Computed values

- magnesium chromium vanadium telluride (MgCr3VTe8) (R3m, #160): optB88-vdW magnetic moment 0.71 μB/atom
- Ta-Ti-Fe compound Ta4TiFe (C2/m, #12): r2SCAN magnetic moment 0.08 μB/atom
- V-Co compound V2Co (P-3m1, #164): PBEsol+SOC magnetic moment 0.32 μB/atom
- LaCoPtSi2 (P4/nmm), spins ferromagnetic: r2SCAN magnetic moment 0.14 μB/atom
- MoMnBr5 (C2/c): HSE06 magnetic moment 0.29 μB/atom
- Ti-Co-Ir-Al compound TiCoIrAl (P4_222, #93): r2SCAN magnetic moment 0.25 μB/atom
- PuF3 (plutonium trifluoride) (P6_3/mmc, #194), +2.4% axial strain along [11-20] at fixed cross-section: r2SCAN magnetic moment 1.25 μB/atom
- B19 TiAu (Pmma, #51), +1.5% axial strain in the [010] direction: LDA magnetic moment 0.22 μB/atom
- MnCoB2 (Pmc21), at 6 GPa: SCAN magnetic moment 0.56 μB/atom [experiment: Co0.5Mn0.5B (alloy, Pnma) at ambient pressure: saturation moment per atom = 0.4245 μB (VSM)]
- strontium copper manganese germanide (SrCuMnGe2) (F222, #22), ordered variant in F222: HSE06 (remark: not the ground state) magnetic moment 0.80 μB/atom
- cobalt boride (Co3B2) (Imma, #74), lattice parameters set to Ir3B2 values: PBEsol magnetic moment 0.32 μB/atom
- manganese tungsten phosphide (MnWP2) (P6_3/mmc, #194): r2SCAN-L magnetic moment 0.54 μB/atom
- Fe-Co-Pd-Mn compound Fe3CoPdMn (P3m1, #156): LDA magnetic moment 2.15 μB/atom
- Fe-Ni-Pb compound Fe2Ni9Pb (P4/mmm, #123): optB88-vdW magnetic moment 0.83 μB/atom
- lithium copper fluoride (LiCu2F4) (Fd-3m, #227), lattice parameters set to LiAg2F4 values: PBEsol magnetic moment 0.14 μB/atom
- Co5Al4 (I4/mmm), -3% biaxial strain in the (001) plane: LDA magnetic moment 0.23 μB/atom
- RhCo3Ni2Ga6 (I4/mmm), on the lattice of RhCo3Ni2Al6: LDA (remark: doubtful) magnetic moment 0.00 μB/atom
- neodymium iridium arsenide (NdIrAs) (I4_1md, #109), lattice parameters set to NdIrP values: HSE06 magnetic moment 1.07 μB/atom
- trigonal iron thiogallate, antiferromagnetic order between adjacent (10-10) planes: SOGGA11 magnetic moment 0.00 μB/atom
- Fe-Pt-Zn compound FePt4Zn (P4/mmm, #123), (001)-plane biaxial strain: -1.5%: r2SCAN magnetic moment 0.65 μB/atom
- Heusler TiCo2Al (Fm-3m, #225), +3% axial strain along [001] at fixed cross-section: r2SCAN magnetic moment 0.25 μB/atom [experiment: unstrained TiCo2Al (L2_1 Heusler, Fm-3m): saturation moment per atom = 0.185 μB]
- Fe-Pt-Ni compound Fe2PtNi5 (Cmmm, #65), (001)-plane biaxial strain: +1.5%: r2SCAN magnetic moment 1.31 μB/atom
- manganese iron lead silicide (Mn4Fe2PbSi) (P-4m2, #115): PBEsol (remark: doubtful) magnetic moment 0.51 μB/atom
- U-Pt-In compound UPt2In (I4/mmm, #139), (001)-plane biaxial strain: +1%: PBEsol magnetic moment 0.00 μB/atom